spinel CuRh2S4 in Fd-3m; vdW-DF-cx; lattice constant a: 9.759 Å; vs expt.: a = 9.79 Å (cubic spinel, ceramic, X-ray diffraction)